DFT results

wurtzite InSb | r2SCAN+rVV10 | V/N 34.7 Å^3/atom [experiment: InSb (F-43m): volume 33.98 Å³/atom (diffraction)]
Mn-Ni-Pt compound MnNi2Pt [I-4m2, #119] | r²SCAN | V/N 12.5 Å^3/atom
CrAu6Al2 [Fmmm] | r²SCAN | V/N 16.5 Å^3/atom
Sr2ScZrAs4 [P2/m] | r2SCAN+rVV10 | V/N 24.9 Å^3/atom
Hf-In compound HfIn2 [Cmmm, #65] | r²SCAN | V/N 21.8 Å^3/atom
PCl5 [C2/m, #12] | r2SCAN+rVV10 | V/N 24.8 Å^3/atom
Ca2In4Sn3 [C2/m] | r²SCAN | V/N 26.9 Å^3/atom
zirconium nickel germanide (ZrNiGe) [Pnma, #62] | r²SCAN | V/N 15.5 Å^3/atom
Mg-Pd-Au compound Mg2Pd2Au [Cmc21, #36] | r²SCAN | V/N 16.3 Å^3/atom
ytterbium magnesium silicide (YbMgSi) [Pnma, #62] | r²SCAN | V/N 21.8 Å^3/atom
V-W compound V8W5 [R-3m, #166] | r²SCAN | V/N 14.4 Å^3/atom
Ag-Cu-Sn compound Ag2CuSn [F-43m, #216] | r²SCAN | V/N 17.4 Å^3/atom